First-principles data

[HSE06+D3] C2N2H5Cl (No. 36): cell parameter a = 5.043 Å, b = 9.064 Å, c-axis length = 9.758 Å, density = 1.378 g/cc, mean nearest-neighbour distance = 1.183 Å, average spacing between adjacent layers = 4.879 Å
[HSE06] CaSeO3 (No. 14), In substitutional on Se (InSe), sublattice concentration 1/8: cell parameter a = 6.417 Å, b = 6.743 Å, c-axis length = 8.275 Å, average bond length at the dopant site (3 nearest neighbors) = 2.059 Å, atomic volume change ΔΩ/Ω_0 = 0.856 %
[r²SCAN] Y2Au (No. 62), Cd substitutional on Au (CdAu), sublattice concentration 1/8: cell parameter a = 7.142 Å, b = 4.999 Å, c-axis length = 8.968 Å, average bond length at the dopant site (7 nearest neighbors) = 3.117 Å, atomic volume change ΔΩ/Ω_0 = 0.938 %
[PBEsol] FeP (No. 12): cell parameter a = 5.598 Å, b = 6.297 Å, c-axis length = 2.992 Å, density = 6.477 g/cc, mean nearest-neighbour distance = 2.231 Å, avg. distance from Fe to its 6 NNs = 2.265 Å; vs experimental value: FeP (orthorhombic, Pnma): density 6.07 g/cm³
[HSE06] CsLiCl2 (No. 129): cell parameter a = 4.920 Å, c-axis length = 9.572 Å, density = 3.021 g/cc, mean nearest-neighbour distance = 2.690 Å, minimum nearest-neighbour distance = 2.348 Å
[r²SCAN] AgClBr2 (No. 12): cell parameter a = 7.349 Å, b = 4.089 Å, c-axis length = 7.435 Å, density = 4.512 g/cc, mean nearest-neighbour distance = 2.557 Å, avg. distance from Cl to its 2 NNs = 2.465 Å
[r²SCAN] MgBi2O6 (P42/mnm), Hf substituting for Bi, 1 in 8: cell parameter a = 4.846 Å, c-axis length = 9.729 Å, atomic volume change ΔΩ/Ω_0 = -0.196 %
[r²SCAN] Cu2Al3 (No. 164): cell parameter a = 4.102 Å, c-axis length = 4.995 Å; vs experimental value: a = 4.106, c = 5.094 Å (powder)
[PBEsol] C15 PuPt2: cell parameter a = 7.601 Å; vs experimental value: a = 7.652 Å (cubic Laves phase (MgCu2 type))
[r²SCAN] zinc blende InSb (No. 216), Ta substitutional on In (TaIn), sublattice concentration 1/16: cell parameter a = 6.544 Å, average bond length at the dopant site (4 nearest neighbors) = 2.742 Å, atomic volume change ΔΩ/Ω_0 = -0.582 %
[r²SCAN] Y2Ni2Al (Immm): cell parameter a = 4.167 Å, b = 5.382 Å, c-axis length = 8.325 Å, density = 5.731 g/cc, mean nearest-neighbour distance = 2.658 Å, avg. distance from Al to its 4 NNs = 2.527 Å
[r²SCAN] MoWO6 (P4mm), Nb substituting for W, 1 in 4: cell parameter a = 5.318 Å, c-axis length = 4.027 Å, average bond length at the dopant site (5 nearest neighbors) = 1.932 Å, atomic volume change ΔΩ/Ω_0 = 1.190 %
[r²SCAN] RuPtNi2Al4 (No. 99): cell parameter a = 3.006 Å, c-axis length = 11.34 Å
[HSE06] orthorhombic ZnSiN2, Ni substitutional on Zn (NiZn), sublattice concentration 1/8: cell parameter a = 5.226 Å, b = 6.290 Å, c-axis length = 5.005 Å, average bond length at the dopant site (4 nearest neighbors) = 2.043 Å, atomic volume change ΔΩ/Ω_0 = -0.124 %
[r²SCAN] Pt2CuAl (No. 47), Li substitutional on Cu (LiCu), sublattice concentration 1/8: cell parameter a = 2.840 Å, b = 3.421 Å, c-axis length = 5.645 Å, average bond length at the dopant site (12 nearest neighbors) = 2.698 Å, atomic volume change ΔΩ/Ω_0 = -0.231 %
[r²SCAN] hexagonal VB2, Te substitutional on B (Te_B), doped with 6.25% tellurium: cell parameter a = 3.083 Å, c-axis length = 3.193 Å, average bond length at the dopant site (3 nearest neighbors) = 2.119 Å, atomic volume change ΔΩ/Ω_0 = 12.96 %
[r²SCAN] tetragonal SiS2 (No. 122), Mg substitutional on Si (MgSi), sublattice concentration 1/8: cell parameter a = 5.420 Å, c-axis length = 9.196 Å, average bond length at the dopant site (4 nearest neighbors) = 2.422 Å, atomic volume change ΔΩ/Ω_0 = 1.051 %
[r²SCAN] PtAu3 (No. 25): cell parameter a = 2.880 Å, b = 4.799 Å, c-axis length = 4.902 Å
[r2SCAN+D3(BJ)] VIn15Se16 (No. 156): cell parameter a = 8.020 Å, c-axis length = 16.96 Å
[PBEsol] Ca2Zn4Ga3Al (No. 115), Li substitutional on Zn (LiZn) (site 2 of 3), sublattice concentration 1/16: cell parameter a = 4.086 Å, c-axis length = 11.06 Å, average bond length at the dopant site (4 nearest neighbors) = 2.559 Å, atomic volume change ΔΩ/Ω_0 = 0.407 %
[r²SCAN] Ru3Pd2Ni3Ge8 (No. 6): cell parameter a = 5.669 Å, b = 3.221 Å, c-axis length = 12.72 Å
[r²SCAN] Na2CdTiO4 (No. 82): cell parameter a = 5.097 Å, c-axis length = 9.226 Å
[HSE06] YSc2N3 (No. 63): cell parameter a = 11.43 Å, b = 6.567 Å, c-axis length = 4.650 Å, density = 4.203 g/cc, mean nearest-neighbour distance = 2.154 Å, minimum nearest-neighbour distance = 2.114 Å
[r²SCAN] La4Zn2In (R-3m): cell parameter a = 5.313 Å, c-axis length = 25.64 Å, density = 6.369 g/cc, mean nearest-neighbour distance = 3.168 Å, minimum nearest-neighbour distance = 3.136 Å
[r²SCAN] Pt3Ni (No. 187): cell parameter a = 2.736 Å, c-axis length = 8.923 Å
[r²SCAN] RbTl2InBr4 (No. 10), Hg substitutional on Tl (HgTl) (site 1 of 2), sublattice concentration 1/8: cell parameter a = 8.151 Å, b = 4.870 Å, c-axis length = 8.157 Å, average bond length at the dopant site (6 nearest neighbors) = 3.817 Å, atomic volume change ΔΩ/Ω_0 = -0.447 %
[r²SCAN] PdPtNi2Ge2 (No. 11): cell parameter a = 6.186 Å, b = 3.635 Å, c-axis length = 7.228 Å, density = 11.53 g/cc, mean nearest-neighbour distance = 2.388 Å, lattice parameter β (conventional cell) = 90.03 degrees
[r2SCAN+D3(BJ)] Hf3ZrS5Se3 (No. 156), Lu substitutional on Hf (LuHf) (site 2 of 3), sublattice concentration 1/9: cell parameter a = 3.699 Å, c-axis length = 23.62 Å, average bond length at the dopant site (6 nearest neighbors) = 2.642 Å, atomic volume change ΔΩ/Ω_0 = -0.613 %
[r²SCAN] AuSn5Sb4 (No. 139): cell parameter a = 4.286 Å, c-axis length = 30.16 Å, density = 7.657 g/cc, mean nearest-neighbour distance = 2.960 Å, minimum nearest-neighbour distance = 2.794 Å
[r²SCAN] Ta2NbWSi8 (No. 10), Hf substitutional on Ta (HfTa) (site 2 of 2), sublattice concentration 1/8: cell parameter a = 6.550 Å, b = 3.240 Å, c-axis length = 8.737 Å, average bond length at the dopant site (10 nearest neighbors) = 2.726 Å, atomic volume change ΔΩ/Ω_0 = 0.574 %
[r²SCAN] Ca2Pt3CuGa4 (No. 115): cell parameter a = 4.248 Å, c-axis length = 10.29 Å
[r²SCAN] Zr4Co7Ge6 (Im-3m), Cd substituting for Zr, 1 in 8: cell parameter a = 7.827 Å, average bond length at the dopant site (12 nearest neighbors) = 2.797 Å, atomic volume change ΔΩ/Ω_0 = 0.062 %